We ran HISS on the (010) surface of Tl2PdClBr3 (Amm2) (20.2 Å film) and found that its computed direct band gap is 2.655 eV.

When the (100) surface of NaAgF2 (R-3m) (13.6 Å film) is calculated with HSE06, the computed direct band gap is 3.761 eV.

We ran HSEsol+SOC on a (11-20)-oriented surface of rubidium magnesium iridium chloride (RbMgIrCl₆) (P312, trigonal) (9.4 Å film) and found that its computed direct band gap is 2.317 eV.

When a CaHOF(100) slab (Pmn2₁, orthorhombic) (5.3 Å film) is calculated with HSE06, the computed direct band gap is 5.103 eV.

In the lab, YNbO4 (C2/c) shows a band gap of 4.1 eV. When scheelite YNbO₄ is calculated with r²SCAN, the computed direct band gap is 4.525 eV.

Experiment gives bulk WS2 (3R, R3m) a smallest direct gap of 2.06 eV (77 K, A exciton transition energy, exciton binding not added). When a two-dimensional structure of 3R-WS₂ (1 layer) is calculated with evGW0@r2SCAN, the computed direct band gap is 3.034 eV.

When a two-dimensional structure of ordered GaSe₀.₅S₀.₅ (R3m, rhombohedral) (2 layers) is calculated with r²SCAN, the computed direct band gap is 2.307 eV.

We ran PBEsol on a (001) thin film of titanium oxide (TiO₂) (about 7 Å thick, with Ta for the outermost Ti) (remark: doubtful: the gap is so narrow that the bands may be crossed or inverted) and found that its computed direct band gap is 0.252 eV.

As measured, bulk ZnGeN2 (Pna21) has a band gap of 3.2 eV (powder, diffuse reflectance at room temperature). When a ZnGeN₂(110) slab (I-42d, tetragonal) (6.4 Å film) is calculated with HSE06, the computed direct band gap is 2.868 eV.

We ran HSE06 on a (110)-oriented surface of strontium scandium copper telluride (SrScCuTe₃) (Cmcm, orthorhombic) (8.0 Å film) and found that its computed direct band gap is 2.087 eV.

Measurements on BaCuSeF (P4/nmm) find a band gap of 3.0 eV (298 K, bulk sample, undoped). We ran HSE06 on the (100) surface of BaCuSeF (P4/nmm) (6.2 Å film) and found that its computed direct band gap is 2.252 eV.

When K3In2Br5 (I4/mmm) is calculated with r2SCAN+SOC, the computed direct band gap is 2.135 eV.

When ordered Cd₀.₂Zn₀.₈S₀.₈Se₀.₂ (I-4m2, tetragonal) is calculated with r²SCAN, the computed direct band gap is 2.093 eV.

When the (11-20) surface of InGa4NAs4 (R3m) (7.8 Å film) is calculated with HISS, the computed direct band gap is 1.867 eV.

We ran HSE06 on a sheet of TlGeF2Br (P21/m) (2 layers) (remark: doubtful: the cell may not be fully relaxed) and found that its computed direct band gap is 3.335 eV.

When cesium tin mercury telluride (Cs₂SnHg₂Te₄) (C2/m, monoclinic) is calculated with PBEsol, the computed direct band gap is 0.682 eV.